Calculated properties

When a fluorine atom occupying a nitrogen lattice site (F_N) (site 2 of 2) in β-NaFeO2-type MgSiN₂ (1 in 16) is calculated with GW (G0W0 from r2SCAN), the calculated widest gap near the Fermi level is 4.361 eV and the calculated gap between filled and empty levels is 4.361 eV. Experiment gives undoped MgSiN2 (wurtzite-type superstructure, orthorhombic, Pna21) a band gap of 5.6 eV (powder, X-ray absorption and emission spectroscopy). We ran GGA-PBEsol on Pb₄Li₄YGdCa₂ in C2/m and found that its density of states within about 0.4 eV of the Fermi level is 0.476 states/eV per atom, its spin polarisation near the Fermi level is -14.25 %, its shear modulus (Hill average) is 30.44 GPa, its Young's modulus (Hill average) is 72.26 GPa, its highest zone-centre vibration of the computed cell is 383.8 cm⁻¹ and its largest spin moment on one atom is 7.039 μB. When CdZnPd₁₀ in P4/mmm is calculated with r²SCAN, the lattice constant a is 2.817 Å, the lattice constant c is 11.47 Å, the density is 11.33 g/cm³, the mean distance to the nearest neighbour is 2.748 Å, the mean distance from Zn to its 12 nearest neighbours is 2.762 Å and the mean distance from Cd to its 12 nearest neighbours is 2.762 Å. When a lutetium atom occupying a niobium lattice site (Lu_Nb) in Nb₃Se₄ in P6₃/m (1 in 12) is calculated with r2SCAN+SOC, the density of states within about 0.4 eV of the Fermi level is 0.321 states/eV per atom. We ran OFR2 on a neutral lanthanum vacancy (V_La) in B2 InLa (32-atom cell, In-rich) (remark: doubtful) and found that its defect formation energy is 0.90 eV. When the (001) face of BiNbZr₃ in C2/m (11.0 Å film) is calculated with SevenNet-0 (machine-learned potential), the surface energy is 0.56 J/m². When the (100) face of Sn₄Cu in P4/nbm (9.4 Å film) is calculated with GGA-PBEsol, the density of states within about 0.2 eV of the Fermi level is 0.477 states/eV per atom. When MoTi₃N₄ in C2/m is calculated with DFT-LDA, the density of states within about 0.4 eV of the Fermi level is 0.493 states/eV per atom. When the (11-20) surface of LaYSeS in R3m (8.0 Å film) is calculated with DFT-LDA (remark: doubtful: it includes the strain energy of another functional's geometry), the surface energy is 1.21 J/m². When Al6PAs3Sb2 in Pm is calculated with r²SCAN, the lattice constant a is 7.115 Å, the lattice constant b is 4.109 Å, the lattice constant c is 10.06 Å and the β of the conventional cell is 90.03 °. We ran DFT-LDA on ZnCaSiGeN₄ in I4̄ (remark: doubtful) and found that its hole mass (harmonic mean over directions) is 3.485 m_e. We ran PET-OMat-S (machine-learned potential) on a neutral Y-on-In antisite in Y3PdAuAgIn3 in P3 (27-atom cell, from the pure elements) and found that its defect formation energy is 0.70 eV.